DFT results

According to vdW-DF3-opt1, ZrGe2S5Te [Cm] has a volume of 22.6 A^3/atom.
According to r²SCAN, ordered In0.8Al0.2P0.2Sb0.8 [R3m] has a volume of 32.1 A^3/atom.
At the LDA level, ordered TiS0.4Se1.2Te0.4 [P3m1] shows a volume of 20.7 A^3/atom.
According to HISS, titanium selenide (TiSe) [P63/mmc] has a volume of 16.5 A^3/atom. In experiments on TiSe (P63/mmc), the volume is 17.06 Å³/atom (diffraction).
According to PET-OMAD-S (machine-learned potential), MgHfSiO5 [Cc] (at p = 12 GPa) has a volume of 11.0 A^3/atom.
At the r²SCAN level, Cd6TeS5 [P1] shows a volume of 23.9 A^3/atom.
At the r2SCAN+SOC level, PdPtSn4 intermetallic [P4/mmm] shows a volume of 22.7 A^3/atom.
According to MS0, MgSeO4 [I-4] (biaxially strained by -0.75% in the (001) plane) has a volume of 18.4 A^3/atom.
According to BEEF-vdW, Ni2CuSn intermetallic [P63/mmc] has a volume of 14.6 A^3/atom. Experimentally, Ni2CuSn (Fm-3m) has a volume of 13.05 Å³/atom (diffraction).
According to r2SCAN+SOC, Ag2HgGeS2Te2 [Fmm2] has a volume of 27.6 A^3/atom.
According to vdW-DF, B2 CsI (at p = 1 GPa) has a volume of 46.9 A^3/atom. In experiments on CsI (Pm-3m) at ambient pressure, the volume is 47.62 Å³/atom (diffraction).
According to r2SCAN+rVV10, tin silver germanide (SnAgGe) [F-43m] has a volume of 22.5 A^3/atom.
According to PET-OMat-S (machine-learned potential), MgAu2SnSe3Te [Cm] has a volume of 29.3 A^3/atom.
According to GAM, chalcopyrite MgGeP2 has a volume of 22.2 A^3/atom.
According to HSE06, Ti4ZnInP2 [P-6m2] has a volume of 17.1 A^3/atom.
According to r2SCAN+SOC, PtPd3 [Pmm2] has a volume of 15.1 A^3/atom.